DFT results

formula	space group	theory	average volume per atom [Å³/atom]	experimental value
CuGaS2	#166	MACE-MPA-0 (machine-learned potential)	19.6	CuGaS2 (I-42d): volume = 18.72 Å³/atom (diffraction)